{"formula": "monoclinic TiCaF6(100)", "sg": "C2/m", "case": "t_film = 12.3 Å", "xc": "DFT (PBEsol)", "electron affinity [eV]": 4.6}
{"formula": "tetragonal ThLa2CaN4(100)", "sg": "I4/mmm", "case": "t_film = 12.8 Å", "xc": "HSE06 hybrid DFT", "electron affinity [eV]": 1.6}
{"formula": "SnS", "sg": "I4/m", "case": "(100) surface, 16.6 Å film", "xc": "DFT (PBEsol)", "electron affinity [eV]": 4.1, "measured": "SnS (orthorhombic (GeS-type, Pnma)): electron affinity 3.78 eV ((100) face, photoemission plus optical absorption)"}
{"formula": "tetragonal CdLi2SiS4(100)", "sg": "I-4", "case": "t_film = 8.4 Å", "xc": "r2SCAN meta-GGA", "electron affinity [eV]": 2.8}
{"formula": "rhombohedral Ga4InAs2Sb3(11-20)", "sg": "R3m", "case": "t_film = 4.3 Å", "xc": "r2SCAN meta-GGA", "electron affinity [eV]": 3.8}
{"formula": "beta-SrCN2(11-20)", "case": "t_film = 7.9 Å", "xc": "SG4", "electron affinity [eV]": 1.3}
{"formula": "HfO2", "sg": "Pca21", "case": "(110) surface, 7.2 Å film", "xc": "DFT (PBEsol)", "electron affinity [eV]": 1.9, "measured": "HfO2 (phase not stated): electron affinity 2.5 eV"}
{"formula": "orthorhombic Ga5P2AsSb2(100)", "sg": "Imm2", "case": "t_film = 8.1 Å", "xc": "r²SCAN+rVV10", "electron affinity [eV]": 4.0}
{"formula": "monoclinic ScSb3Se4Te2", "sg": "Pm", "case": "nanosheet, 1L", "xc": "rVV10", "remark": "doubtful", "electron affinity [eV]": 4.0}
{"formula": "tetragonal ordered In0.8Ga0.2As(100)", "sg": "I-4", "case": "t_film = 9.5 Å", "xc": "DFT (PBEsol)", "electron affinity [eV]": 4.0}
{"formula": "monoclinic ZnCdMg2Se4(010)", "sg": "Cm", "case": "t_film = 6.3 Å", "xc": "r2SCAN meta-GGA", "electron affinity [eV]": 3.4}
{"formula": "tetragonal HgAg2Br4(101)", "sg": "I-42m", "case": "t_film = 10.7 Å", "xc": "HISS", "electron affinity [eV]": 4.6}
{"formula": "orthorhombic Mn2CrSrF8(100)", "sg": "Cmmm", "case": "t_film = 7.0 Å", "xc": "HSE06 hybrid DFT", "remark": "not the ground state", "electron affinity [eV]": 2.8}
{"formula": "orthorhombic Al4CO4(110)", "sg": "Cmc21", "case": "t_film = 9.6 Å", "xc": "HSE06@PBE", "electron affinity [eV]": 3.8}
{"formula": "monoclinic Y8C4Bi(110)", "sg": "C2/m", "case": "t_film = 6.9 Å", "xc": "HSE06 hybrid DFT", "electron affinity [eV]": 2.9}
{"formula": "rhombohedral Ca2SCl2", "sg": "R-3m", "case": "nanosheet, thickness of 2 layers", "xc": "HSE06+D3", "electron affinity [eV]": 2.9}
{"formula": "rhombohedral HgCd2O3(11-20)", "sg": "R-3m", "case": "t_film = 6.8 Å", "xc": "DFT (PBEsol)", "electron affinity [eV]": 4.7}
{"formula": "monoclinic Mo2SSeTe2", "sg": "C2/m", "case": "nanosheet, 1L", "xc": "r2SCAN meta-GGA", "remark": "doubtful", "electron affinity [eV]": 4.5}
{"formula": "monoclinic Au3TlO6", "sg": "C2/m", "case": "nanosheet, 1L", "xc": "DFT-LDA", "electron affinity [eV]": 5.2}
{"formula": "orthorhombic ordered Hg0.5Zn0.5Te(100)", "sg": "Pna21", "case": "t_film = 7.7 Å", "xc": "DFT (PBEsol)", "electron affinity [eV]": 4.0}
{"formula": "RbNa2AuO2", "sg": "Pnnm", "case": "(100) surface, 11.2 Å film", "xc": "DFT (PBEsol)", "electron affinity [eV]": 2.0}
{"formula": "cubic AlIrZrMg(110)", "sg": "F-43m", "case": "t_film = 4.5 Å", "xc": "r2SCAN meta-GGA", "electron affinity [eV]": 3.8}
{"formula": "MnTeMoO6", "sg": "P21212", "case": "sheet, 2 layers", "xc": "HSE06 hybrid DFT", "remark": "not the ground state", "electron affinity [eV]": 4.6}
{"formula": "orthorhombic Sc2Te3(010)", "sg": "Immm", "case": "t_film = 17.3 Å", "xc": "vdW-DF-cx", "electron affinity [eV]": 4.4}
{"formula": "AlScO3", "case": "slab cut parallel to the (010) plane, film thickness ~8 Å, plane indexed on the ordered lattice, Ga replacing the outermost Sc atoms", "xc": "DFT (PBEsol)", "electron affinity [eV]": 3.5}
{"formula": "FeLuO3 orthoferrite(100)", "case": "t_film = 8.3 Å", "xc": "r2SCAN meta-GGA", "electron affinity [eV]": 4.4}
{"formula": "Ruddlesden-Popper Sr2TiO4", "sg": "I4/mmm", "case": "(100) surface, 3.9 Å film", "xc": "HSE06 hybrid DFT", "electron affinity [eV]": 1.0}
{"formula": "Sc3NO3", "sg": "P21/m", "case": "(010) surface, 7.8 Å film", "xc": "DFT-LDA", "electron affinity [eV]": 3.5}
{"formula": "AuGaSe2", "sg": "Pna21", "case": "(010) surface, 4.3 Å film", "xc": "DFT (PBEsol)", "electron affinity [eV]": 4.0}
{"formula": "hexagonal Ga2Fe2S5", "sg": "P63/mmc", "case": "nanosheet, 1L", "xc": "HISS", "remark": "not the ground state; doubtful", "electron affinity [eV]": 3.3}
{"formula": "tetragonal TiZnBaSe4(101)", "sg": "P4/nbm", "case": "t_film = 9.6 Å", "xc": "DFT (PBEsol)", "electron affinity [eV]": 3.8}
{"formula": "zinc-blende AlAs(110)", "sg": "F-43m", "case": "t_film = 12.1 Å", "xc": "DFT (PBEsol)", "electron affinity [eV]": 4.4, "measured": "AlAs (zincblende, F-43m): electron affinity 3.51 eV (298 K)"}